the diamond cubic silicon(001) surface (Fd-3m, cubic) (8.2 Å layer with hydrogen surface passivation) was studied in WC, where its electron affinity (EA) equals 3.73 eV. Within PBEsol, the PdSi2Ti(010) surface (P2_1/m, monoclinic) (d_slab = 7.0 Å) is found to have a surface energy per unit area of 1.58 J m-2. Within PBE, Al2BP3 (Pm, monoclinic) is found to have a calculated Eg of 0.92 eV. Within PBEsol, ordered Hf0.5Zr0.5O2 (Pc, monoclinic) is found to have a length of lattice vector a of 5.113 Å, a unit-cell parameter b of 5.193 Å and a c-axis length of 5.279 Å. Within PBE+D3(BJ), an atomically thin sheet of ReS4W (Cm, monoclinic) (2L) is found to have a cleaving energy of 0.61 J m-2. the epsilon-iron monosilicide(001) surface (d_slab = 4.4 Å) was studied in PBE (remark: doubtful), where its work function φ equals 4.65 eV. rhombohedral molybdenum diselenide was studied in rVV10, where its mh* (harmonic average over directions) equals 0.950 mₑ. Experimentally, MoSe2 (phase not stated) has a hole mass of 0.75 m_e (monolayer, spin-resolved, heavier of two spin-split valence bands). the ferroelectric sodium nitrite(100) surface (d_slab = 7.1 Å) was studied in LAK, where its electron affinity (EA) equals 3.01 eV. Within HSE06@PBE, a neutral sodium self-interstitial in Na4O8SSe (F222, orthorhombic) (28-atom simulation cell) is found to have a calculated largest eigenvalue gap in the neighborhood of the Fermi level of 2.234 eV, a calculated HOMO-LUMO energy gap ΔEHL of 2.162 eV, a total spin magnetic moment of the cell of 1 μB and a largest atomic spin magnetic moment of 0.200 μB. zirconium nitride (ZrN) (P6_3/mmc, hexagonal) was studied in PBEsol, where its electronic DOS in a window of about ±0.2 eV centered on the Fermi energy equals 0.371 states/eV per atom. A film with its surfaces parallel to the (101) planes of As2BaZn2 (approximately 12 Å thick, indexed in the ordered unit cell, with P on the outermost As sites) was studied in LDA, where its calculated minimum direct band gap equals 0.473 eV. Na2SrCdSb2 (Pmc21) was studied in SevenNet-l3i5 (machine-learned potential), where its modulus of rigidity (Hill average) equals 8.80 GPa, its Young's modulus (Voigt–Reuss–Hill average) equals 23.77 GPa, its ν (Hill average) equals 0.350, its speed of sound (longitudinal, polycrystalline) equals 2.912 km s⁻¹, its transverse wave speed cT in a polycrystalline solid equals 1.397 km s⁻¹ and its ΘD (elastic) equals 150.4 K. Within RPBE+D3, the AlCu2InO4(11-20) surface (R-3m, rhombohedral) (d_slab = 6.1 Å) (remark: doubtful: it includes the strain energy of another functional's geometry) is found to have a surface energy per unit area of 0.92 J m-2. Within PBE, CdHgS6Zr2 (R32, rhombohedral) is found to have an E_f of -0.98 eV atom⁻¹. Boron incorporated on the germanium sublattice in α-quartz germania (P3_121, trigonal) (1 in every 9 substituted) was studied in PBEsol, where its total spin magnetic moment of the cell equals 1 μB and its largest atomic spin magnetic moment equals 0.197 μB. Within HSE06@PBE, the (110) surface of zinc-blende ZnSe (F-43m) (10.0 Å film) is found to have an electron affinity (EA) of 3.53 eV. Measurements on it find an electron affinity of 4.12 eV ((110) face, photoemission ionisation energy minus band gap).